Calculated properties

At the HSE06+D3 level, Pt2SnS3Se3 (P3m1) (-0.8% biaxial strain in the (0001) plane) shows a calculated direct gap Eg,dir of 1.709 eV, a hole effective mass (harmonic mean over directions) of 1.468 m_e, an energy difference ΔE with respect to the unstrained lattice of 1.762 meV/atom and an average in-plane normal stress (+ tensile, − compressive) of -1.575 GPa.

According to PBEsol, Sb2GaP2As (I4mm) has a ΔEf of 0.06 eV atom⁻¹.

At the PBEsol level, Ti2MgCaO6 (Pmn21) shows a hole effective mass (harmonic mean over directions) of 0.795 m_e.

According to PBEsol, Nb13LiO33 (C2/m) (+2.25% shear strain between [100] and [010]) (remark: doubtful: the cells may differ in a second way, such as a distortion that only some of them made, so their differences needn't come from the stated change) has a conduction-band effective mass of 0.83 m_e.

At the rigid-ion Morse (force field) level, post-perovskite MgGeO3 (Cmcm) (-2% biaxial strain in the (100) plane) shows a volume of 9.1 A^3/atom. When unstrained MgGeO3 (C2/c) is measured, the volume is 10.88 Å³/atom (293 K, diffraction).

At the LDA level, CoIrNb6 (I4/mmm) shows a calculated bandgap energy of 0.00 eV.

At the r2SCAN+SOC level, AlIr6Mg5 (Immm) shows a volume of 14.5 A^3/atom.

According to TASK, MgAg2SiO4 (I-4) (at 2 GPa) (remark: doubtful) has a hole effective mass (harmonic mean over directions) of 2.440 m_e.

At the PET-OMat-S (machine-learned potential) level, ZrTiFe2Ir2In2 (P-4m2) shows a lowest zone-center optical phonon frequency (negative if imaginary) of 81.87 cm⁻¹.

According to GAM, MgTl2CdF6 (P4/mmm) has a Voigt–Reuss–Hill shear modulus of 24.80 GPa, a VRH-averaged elastic modulus E of 65.29 GPa, an elastic constant C11 of 100.3 GPa, an elastic constant C12 of 41.36 GPa and an elastic constant C13 of 39.64 GPa.

At the HSE06+D3(BJ) level, TiO2 (R3m) shows a calculated bandgap energy of 1.96 eV. When TiO2 (phase not stated) is measured, the band gap is 3.0 eV (bulk).

At the LDA level, Hf3Sn (Pm-3m) shows a calculated bandgap energy of 0.00 eV.

According to HSE06, Pb2CaCs2Te4 (C2/m) has a calculated direct gap Eg,dir of 1.356 eV.

According to r2SCAN, BiIn2IrO8 (Cmmm) has a largest atomic spin magnetic moment of 1.141 μ_B.

At the PBEsol level, Pd2Cu13 (P-1) shows a ΘD (elastic) of 353.8 K.

At the r2SCANh level, Li4OBr2 (I4/mmm) (+2% biaxial strain in the (110) plane) shows a calculated direct gap Eg,dir of 6.203 eV.

According to HSE06+D3(BJ), TaHfS3Se (Cm) has a calculated bandgap energy of 0.00 eV.

At the r2SCAN level, AlWTiC (P-6m2) shows a density of states N(E) averaged over approximately EF ± 0.2 eV of 0.549 states/eV per atom.

At the PBEsol level, Al3ZnNb2 (R-3m) shows a K0 of 153 GPa.

According to PET-OMat-S (machine-learned potential), Mn3Pt5 (P4/mmm) (remark: not the ground state; without LO-TO splitting) has a highest phonon wavenumber at q = 0 (without LO–TO splitting) of 247 cm⁻¹.

According to PET-OMAD-S (machine-learned potential), SnSTe (F-43m) has a Voigt–Reuss–Hill shear modulus of 12.88 GPa, a VRH-averaged elastic modulus E of 34.69 GPa, an elastic constant C11 of 52.27 GPa, an elastic constant C12 of 30.45 GPa, an elastic constant C44 of 14.39 GPa and a Poisson's ratio (Voigt–Reuss–Hill average) of 0.347.

According to mBEEF, ferroelectric orthorhombic ZrO2 (+1.5% shear strain between [010] and [100]) has a hole effective mass (harmonic mean over directions) of 2.024 m_e.

At the HSE06 level, BiBa2Li2Sb (Imma) (+2% biaxial strain in the (001) plane) shows a calculated bandgap energy of 0.80 eV.

According to r2SCAN, Cd2SnSe3 (P-3m1) has a ΔEf of -0.57 eV atom⁻¹.